| Crystal | Symmetry | System | Theory | Result | experiment |
|---|---|---|---|---|---|
| lead tin selenide PbSn2Se3 | P-3m1 | -3% [0001] uniaxial strain | SevenNet-l3i5 (machine-learned potential) | lowest optical phonon at the zone centre (negative if imaginary) -26.52 cm⁻¹ | - |
| GaB2P3 | I-4m2 | - | PET-OMAD-S (machine-learned potential) | lowest optical phonon at the zone centre (negative if imaginary) 130.7 cm⁻¹ | - |
| cubic WO3 | - | +3% [111] uniaxial strain | PET-MAD-S 1.6 (machine-learned potential) | lowest optical phonon at the zone centre (negative if imaginary) -261.1 cm⁻¹ | - |
| tin oxide SnO2 | P42/nmc | - | PBE+U | lowest optical phonon at the zone centre (negative if imaginary) 91.27 cm⁻¹ | - |
| CaF2 | Fm-3m | at 2.5 GPa | DFT-PBEsol | lowest optical phonon at the zone centre (negative if imaginary) 269.6 cm⁻¹; mean electronic relative permittivity 2.336; long-wavelength refractive index (mean over directions) 1.528; birefringence (extraordinary less ordinary index) 0.000 | CaF2 (Fm-3m): size of the birefringence 0.0025 (evaporated film, from columnar microstructure, optic axis normal to film); CaF2 (fluorite, Fm-3m) at ambient pressure: electronic permittivity 2.05 (300 K, FT-IR reflectivity and transmittance with Lorentz fit), refractive index 1.44 (mean visible light, rounded) |
| FeB-type TiSi | Pnma | +3% [001] uniaxial strain | PET-OMat-S (machine-learned potential) | lowest optical phonon at the zone centre (negative if imaginary) 155.4 cm⁻¹ | - |
| ordered InTe0.5Se0.25S0.25 | P3m1 | - | PET-OMAD-S+D3(BJ) (machine-learned potential) | lowest optical phonon at the zone centre (negative if imaginary) 21.83 cm⁻¹ | - |
| SnSe2 | - | sheet, +1.5% biaxial strain in its plane | MACE-MPA-0 (machine-learned potential) | lowest optical phonon at the zone centre (negative if imaginary) 111.0 cm⁻¹ | - |
| ordered W0.5Mo0.5S2 | P-6m2 | biaxial ε∥ = -3%, (0001) plane | PBE+D3(BJ) | lowest optical phonon at the zone centre (negative if imaginary) 34.81 cm⁻¹; mean electronic relative permittivity 12.08 | - |
| cinnabar HgTe | P3121 | on the lattice of CdTe | PET-MAD-S 1.6 (machine-learned potential) | lowest optical phonon at the zone centre (negative if imaginary) 24.78 cm⁻¹ | - |
| MgGeN2 | P3m1 | - | MS2 | lowest optical phonon at the zone centre (negative if imaginary) 156.6 cm⁻¹ | - |
| CdZnCl4 | - | sheet, +0.5% biaxial strain in its plane | DFT-PBE | lowest optical phonon at the zone centre (negative if imaginary) 54.16 cm⁻¹ | - |
| C | - | 2D sheet | BLYP | lowest optical phonon at the zone centre (negative if imaginary) 874.0 cm⁻¹ | - |
| TiWO5 | Pmn21 | - | MACE-MPA-0 (machine-learned potential) | lowest optical phonon at the zone centre (negative if imaginary) 35.96 cm⁻¹ | - |
| SnGeSe2 | - | sheet, +2% biaxial strain in its plane | PET-OMAD-S (machine-learned potential) | lowest optical phonon at the zone centre (negative if imaginary) 59.43 cm⁻¹ | - |
| h-BN | P63/mmc | -2.4% uniaxial strain along [11-20], other dimensions held | GFN1-xTB (tight binding) | lowest optical phonon at the zone centre (negative if imaginary) 18.12 cm⁻¹ | - |